Calculated properties

formula; space group; functional; average volume per atom [Å3/atom]; expt.
ZrZn3; Pm-3m, cubic; PBEsol; 16.1; -
ZnSO4; I-4, tetragonal; PBEsol; 15.2; ZnSO4 (Pnma): volume 11.48 Å³/atom (diffraction)
ordered Cd0.5Zn0.5Se; P3m1, trigonal; SevenNet-0 (machine-learned potential); 26.7; -
Cs2HgGeCl6; Amm2; PBEsol; 29.3; -